We ran HSE06 hybrid DFT on FeBi2F8 in C2/m (+1% biaxial strain in the (001) plane) and found that its calculated band gap is 3.2 eV.
When CdHg3S4 in R3m is calculated with PBE0, the calculated band gap is 1.2 eV.
We ran GGA-PBEsol on orthorhombic Ca2GeSe4 in Cmmm (on the lattice of Ca2SnSe4) and found that its calculated band gap is 0.0 eV.
When BiAs7S12 in Pm (on the lattice of BiAs7Se12) is calculated with LC-ωPBE, the calculated band gap is 5.5 eV.
When Fe3N8 in R-3m (spins 120° order) is calculated with DFT-LDA, the calculated band gap is 0.0 eV.
As measured, GaN (F-43m) has a band gap of 3.23 eV (zincblende, 298 K). We ran DFT-LDA on zinc-blende GaN in F-43m and found that its calculated band gap is 1.8 eV.
When rhombohedral LiRuBi2O6 in R3 is calculated with HSE06 hybrid DFT (remark: not the ground state), the calculated band gap is 1.3 eV.
We ran sX-LDA on orthorhombic WGeO4 in Pnna (-1% biaxial strain in the (001) plane) and found that its calculated band gap is 1.4 eV.
We ran HSE06+D3(BJ) on C4H8N12S6 in P21/c and found that its calculated band gap is 1.1 eV.
When monoclinic PbTiAs2O8 in C2/m (+4.5% biaxial strain in the (010) plane, other dimensions held) is calculated with LC-ωPBE, the calculated band gap is 9.7 eV.
We ran GGA-PBEsol on orthorhombic NbNiMo4 in Cmmm and found that its calculated band gap is 0.0 eV.
When tetragonal La4BiS7 in P-4m2 (at 3 GPa) is calculated with HSE06 hybrid DFT, the calculated band gap is 0.0 eV.
When CsKCuBrCl6 in P4/nmm is calculated with HSE06 hybrid DFT, the calculated band gap is 1.5 eV.
When La2TiN2Se2 in I4/mmm is calculated with r2SCAN meta-GGA, the calculated band gap is 0.6 eV.
When orthorhombic K2CdSn in Cmcm is calculated with SCAN (remark: doubtful: the gap is so narrow that the bands may be crossed or inverted), the calculated band gap is 0.1 eV.
When tetragonal Hf2AuAl in I4/mmm is calculated with GW (G0W0@PBE), the calculated band gap is 0.0 eV.
We ran rev-vdW-DF2 on monoclinic ZrTiSe3Te in Cm (at 3 GPa) and found that its calculated band gap is 0.0 eV.
We ran HSE06 hybrid DFT on orthorhombic Nb5Ag3 in Cmm2 and found that its calculated band gap is 0.0 eV.
We ran mBJ on tetragonal MgAg2SnSe4 in I-42m (+0.75% biaxial strain in the (110) plane) and found that its calculated band gap is 0.9 eV.
When monoclinic Rb2TeBr2Cl2I2 in C2/m (-4.5% uniaxial strain along [010]) is calculated with r2SCAN meta-GGA, the calculated band gap is 1.9 eV.
We ran WC on tetragonal PdCuGa2 in P4/mmm and found that its calculated band gap is 0.0 eV.
We ran HSE12 on trigonal PbSnZn2Te4 in P3m1 and found that its calculated band gap is 0.9 eV.
We ran HSE03 on orthorhombic Mo2Co5Ir in Amm2 and found that its calculated band gap is 0.0 eV.
We ran HSE06 hybrid DFT on MgZn4Se2Te3 in R3m (+2% uniaxial strain along [11-20]) and found that its calculated band gap is 1.5 eV.
When rhombohedral KLiNb2S6 in R3 (+2% biaxial strain in the (10-10) plane) is calculated with GLLB-SC, the calculated band gap is 2.2 eV.
In the lab, unstrained KSnAs (P63mc) shows an optical gap of 0.65 eV (from a Tauc plot for an indirect gap, at an unstated temperature, by diffuse reflectance). When hexagonal KSnAs in P6_3mc (+2% biaxial strain in the (10-10) plane, other dimensions held) is calculated with HSE06@PBE, the calculated band gap is 0.6 eV.
In experiments on unstrained Li2O (Fm-3m), the band gap is 8.0 eV (single crystal). We ran HSE06 hybrid DFT on anticotunnite Li2O (+0.75% uniaxial strain along [001]) and found that its calculated band gap is 7.5 eV.
When triclinic Ca2MnCrF10 in P-1 (at 6 GPa) is calculated with HSE06 hybrid DFT (remark: doubtful: two programs disagree under PBEsol), the calculated band gap is 4.0 eV.
We ran GGA-PBEsol on rhombohedral Mg2InSbO6 in R3 (+2% uniaxial strain along [0001], other dimensions held) and found that its calculated band gap is 2.2 eV.
We ran MN12-SX on Hg5ZnS4TeSe in Pm (remark: doubtful: the k-points may have missed a band edge, or a crossing of bands) and found that its calculated band gap is 0.2 eV.
We ran vdW-DF3-opt1 on orthorhombic SrLi4P2 in Cmmm and found that its calculated band gap is 0.0 eV.
When rhombohedral MoWIr6Ge8 in R3 is calculated with revTPSS, the calculated band gap is 0.0 eV.